Zn2GeSiAs4 (space group I-4, no. 82)
functional: PBE0
theoretical band gap: 2.0 eV

β-GaSe (space group P63/mmc), at 2 GPa
functional: evGW@r2SCAN
theoretical band gap: 2.0 eV
observed: GaSe (P63/mmc) at ambient pressure: band gap = 1.98 eV (295 K, optical absorption)

B3N2As (space group I-4m2, no. 119), uniaxial ε_[110] = +2.25%, ε⊥ = 0
functional: HSE
theoretical band gap: 1.8 eV

sodium oxide (Na2O) (space group P42/mnm, no. 136)
functional: WC
theoretical band gap: 1.1 eV

HfZrTi2N4 (space group Pmm2, no. 25)
functional: HSE12+SOC
theoretical band gap: 0.0 eV

BaGa (space group R-3m, no. 166), +3% uniaxial strain parallel to [11-20]
functional: GGA-PBEsol
theoretical band gap: 0.0 eV

InAl2P2Sb (space group P3m1, no. 156), +3.6% (0001) biaxial strain, out-of-plane dimension fixed
functional: HSE
theoretical band gap: 0.2 eV

CaMnS2O8 (space group C2/m)
functional: B3LYP
theoretical band gap: 5.7 eV

PdCu6Zn (space group P4/mmm, no. 123)
functional: HSE
theoretical band gap: 0.0 eV

Ge2SiC (space group R3m)
functional: GGA-PBEsol
remark: doubtful: it relaxed to a cell whose proportions differ from the given one's by over 8%
theoretical band gap: 0.0 eV

Mg6NiPtPd4 (space group I4/mmm), -1.6% uniaxial strain along [001]
functional: HSE
theoretical band gap: 0.0 eV

ε-NiIn
functional: HSE
theoretical band gap: 0.0 eV

Sr2TeS (space group P4/mmm)
functional: HSE
theoretical band gap: 2.8 eV

Pt2CuGa (space group Pmmm, no. 47)
functional: WC
theoretical band gap: 0.0 eV

NbV2Au3 (space group P4/mmm, no. 123)
functional: SCAN
theoretical band gap: 0.0 eV

Al2B3N5 (space group I-4m2), at 2 GPa
functional: HSE
theoretical band gap: 3.7 eV